sulvanite-type copper tantalum telluride by r²SCAN+rVV10 -> volume 25.7 Å³/atom
CdBa2Te3 (space group #62), temperature: 300 by r²SCAN+rVV10 -> lattice thermal conductivity along c at 300 K by the Boltzmann equation in r2SCAN 0.78 W/(m K)
MgMoO4 (magnesium molybdate) (space group #30), temperature: 300 by Boltzmann equation in PET-MAD, on a structure that the potential relaxed and DFT didn't -> share of the lattice thermal conductivity that is tunnelling between modes at 300 K by the Boltzmann equation in a learned potential 71.55 %, share of the heat-carrying phonons' scattering that is by four-phonon collisions at 300 K by the Boltzmann equation in a learned potential 22.0 %, free path beyond which half of the heat is carried at 300 K by the Boltzmann equation in a learned potential 5.8 nm, lattice thermal conductivity along a at 300 K by the Boltzmann equation in a learned potential 0.81 W/(m K), lattice thermal conductivity along b at 300 K by the Boltzmann equation in a learned potential 0.89 W/(m K), lattice thermal conductivity along c at 300 K by the Boltzmann equation in a learned potential 0.83 W/(m K)
La2ScGaO6 (space group P21/c) by HSE06 hybrid DFT -> net moment 0.00 μB/atom
MgNiO2 (space group Imma) by Boltzmann equation in r²SCAN+U (remark: without scattering by spins) -> ratio of the best direction's lattice thermal conductivity to the worst's at 300 K by the Boltzmann equation in r2SCAN+U 1.08, lattice thermal conductivity in its worst direction at 300 K by the Boltzmann equation in r2SCAN+U 35.48 W/(m K), mean lattice thermal conductivity at 300 K by the Boltzmann equation in r2SCAN+U 37.43 W/(m K), mean lattice thermal conductivity in r2SCAN+U at 300 K in grains of 20 nm 7.1 W/(m K)
Sr2GeI2 (1 0 0) surface (space group #11) by r²SCAN+rVV10 -> surface energy 0.39 J/m2
Cu4Ge3O8 (space group #166) by r2SCAN meta-GGA -> shear modulus 70 GPa, Young's modulus 184 GPa
In4HgBr5 (space group #83) by r²SCAN+rVV10 -> net moment 0.00 μB/atom
Li4ON2 (space group #44) by r2SCAN meta-GGA -> energy of formation -0.91 eV/atom
hcp silver by r2SCAN meta-GGA -> volume 17.3 Å³/atom; vs lab value: volume 17.81 Å³/atom (diffraction)
ZrLa2Se5 (space group #62) by r²SCAN+rVV10 -> density 6.39 g/cm³, energy above competing phases -41 meV/atom, cohesive energy 5.60 eV/atom
TiPbBa2O6 (space group #38) by r2SCAN meta-GGA -> bulk modulus 114 GPa
TiRh2MgO6 (space group #146) by r²SCAN+U -> calculated band gap 1.52 eV
V2ZnC (space group P63/mmc) by G0W0 from r²SCAN -> lifetime of electrons at 2 eV by G0W0 4.0 fs, inelastic mean free path of electrons at 2 eV by G0W0 0.7 nm, inelastic mean free path of electrons at 5 eV by G0W0 0.4 nm, lifetime of holes at 2 eV by G0W0 4.0 fs, inelastic mean free path of holes at 2 eV by G0W0 1.0 nm
AlCd2NaTe4 (space group #31) by r²SCAN+rVV10 -> bulk modulus 35 GPa
BeNd2O4 (space group #33), temperature: 300 by r2SCAN meta-GGA -> share of the heat-carrying phonons' scattering that is by four-phonon collisions at 300 K by the Boltzmann equation in r2SCAN 18.0 %, free path beyond which half of the heat is carried at 300 K by the Boltzmann equation in r2SCAN 1.6 nm
BiGa2Sb (1 0 2) surface (space group #122) by r²SCAN+rVV10 -> surface energy 0.60 J/m2
BiTlTeSe (space group #160), temperature: 300 by r²SCAN+rVV10 -> lattice thermal conductivity in its best direction at 300 K by the Boltzmann equation in r2SCAN 1.10 W/(m K), mean lattice thermal conductivity with one isotope of each element at 300 K by the Boltzmann equation in r2SCAN 1.01 W/(m K), share of the heat-carrying phonons' scattering that is by four-phonon collisions at 300 K by the Boltzmann equation in r2SCAN 14.0 %, free path beyond which half of the heat is carried at 300 K by the Boltzmann equation in r2SCAN 10.3 nm, lattice thermal conductivity along a at 300 K by the Boltzmann equation in r2SCAN 1.10 W/(m K), lattice thermal conductivity along b at 300 K by the Boltzmann equation in r2SCAN 1.10 W/(m K)
Mn2Ge (space group P-62m), start: PBEsol by G0W0 from PBEsol -> lifetime of electrons at 2 eV by G0W0 from PBEsol 3.3 fs, inelastic mean free path of electrons at 2 eV by G0W0 from PBEsol 0.5 nm, lifetime of holes at 2 eV by G0W0 from PBEsol 2.6 fs, inelastic mean free path of holes at 2 eV by G0W0 from PBEsol 0.3 nm, inelastic mean free path of electrons at 5 eV by G0W0 from PBEsol 0.6 nm, ratio of majority to minority electrons' paths at 2 eV by G0W0 from PBEsol 18.0
Cd2TeO5 (space group #15), wavelength: 355, thickness: 2000, diameter: 80, bias: 5, gap: HSE06, bands: semilocal by a photodiode's simulation (drift-diffusion, with HSE06's gap and AMSET on r²SCAN's bands) -> photodiode bandwidth 4.07 GHz, quantum efficiency at 355 nm 100 %, bandwidth-efficiency product 4.07 GHz, saturation current density 444.8 A/cm²
Ga2AuIr8Ta9Ge7 (space group #156) by r2SCAN meta-GGA -> volume 18.0 Å³/atom
Ga2MgGeN4 (space group #31) by r2SCAN meta-GGA -> bulk modulus 180 GPa
ZnB2O4 (zinc metaborate) (space group #82), (1 0 0) slab by r2SCAN meta-GGA -> surface energy 1.31 J/m2
Pt2SnSiSe2 (space group R3), temperature: 900, bands: hse06 by Boltzmann transport with scattering in proportion to the density of states (r²SCAN's bands fitted to HSE06's, with spin-orbit coupling) -> Seebeck coefficient without doping at 900 K, with scattering in proportion to the density of states 480 μV/K
RuOCl4 (space group #79) by r²SCAN+rVV10 -> bulk modulus 13 GPa
V6SiAs (space group #200) by r²SCAN+rVV10 -> net moment 0.00 μB/atom
GaAlGeSiAs2 (space group P3m1) by an optimally tuned hybrid (PBE-based) -> tuned share of exact exchange at short range 25.5 %, spread of the Wannier function that it's tuned on 3.75 Å²
CuSrBSe3 (space group #4) by HSE06 hybrid DFT -> static permittivity 9.5
OsB2 (osmium diboride) (space group #194) by HSE06+D3 -> density 13.45 g/cm³; vs lab value: OsB2 (orthorhombic, Pmmn): density 12.83 g/cm³ (theoretical density from lattice)
Tl4Si2Te5Se (space group #5) by HSE06 hybrid DFT -> calculated least direct gap 1.25 eV
As3Te4 (space group #166) by DFT (PBEsol) -> phonon-limited resistivity at 300 K along the best direction 24.68 μΩ cm, ratio of the highest to the lowest resistivity by direction 1.68, phonon-limited resistivity at 77 K by Ziman's formula 6.09 μΩ cm, rise of the phonon-limited resistivity with temperature at 300 K 0.343 % per K, Drude lifetime of the electrons at 300 K 3.5 fs, plasma energy in PBEsol 7.00 eV
Fe2O3 (ferric oxide) (space group #58) by r²SCAN+U -> density 4.37 g/cm³; vs lab value: Fe2O3 (R-3c): density 5.3 g/cm³ (native mineral)